Computed values

According to r2SCAN+D3(BJ), a manganese-for-silver substitution (Mn(Ag)) in AgNCO (P2₁/m) (on 1 of 8 sublattice sites) has an a-axis lattice constant of 3.342 angstrom, a lattice constant b of 6.035 angstrom, a unit-cell parameter c of 5.658 angstrom, a mean dopant-site bond length (CN = 2) of 1.962 angstrom and a volume change per atom of -0.626 %.

At the HSE06 level, a neutral lithium interstitial (Liᵢ) in NaIrS₂ (P-3m1) (36-atom cell, chemical potentials of the pure elements) (remark: doubtful: it includes the strain energy of another functional's geometry) shows a formation energy of 1.2 eV.

At the PBEsol level, a neutral vacant oxygen site (Va(O)) (site 2 of 3) in Ba₃Rh₂O₇ (I4/mmm) (calculated in a cell of 24 atoms) shows a N(E) within ~0.4 eV of E_F of 0.671 states/eV per atom, a spin polarisation near the Fermi level of -18.40 %, a M_tot per cell of 3.158 μB and a largest atomic spin magnetic moment of 0.743 μB.

According to PET-OMat-S (machine-learned potential), orthorhombic platinum monosilicide (Pnma) has an E_f of -0.7 eV atom⁻¹. When it is measured, the formation enthalpy is -120 kJ/mol (298.15 K).

According to optB86b-vdW, a molybdenum-for-scandium substitution (Mo(Sc)) in Sc₂SbTe (R-3m) (on 1 of 14 sublattice sites) (remark: doubtful: it includes the strain energy of another functional's geometry) has an energy of substitution of 3.8 eV.

At the PET-OMAD-S (machine-learned potential) level, CaPtGe (Imm2) shows an incompressibility of 92 GPa.

According to HSE12s, the (010) surface of La5RuSn2 (Pbam) (12.5 Å film) has an electron work function of 2.9 eV.

At the HSE06 level, Np₄As₃P (Im-3m) shows a net magnetic moment μ of 2.0 Bohr magnetons per atom.

At the revM06 level, Y₂VO₅ (C2/c) shows a computed energy of the lowest unoccupied state relative to the highest occupied state of 5.404 eV and a largest atomic spin magnetic moment of 0.973 μB.

According to r2SCAN+D3(BJ), an iodine-for-sulfur substitution (I(S)) (site 5 of 10) in W₄MoS₁₀ (R3m) (on 1 of 30 sublattice sites) has an energy of substitution of 2.2 eV.

At the HSE03 level, the (010) face of R-diniobium pentoxide (C2/m) (5.7 Å thick film) (remark: doubtful: it includes the strain energy of another functional's geometry) shows a surface energy of 0.7 J/m2.

At the HSE06 level, La₂ScAlO₆ (R3) shows a computed max. energy gap near E_F of 5.738 eV and a computed energy of the lowest unoccupied state relative to the highest occupied state of 5.738 eV.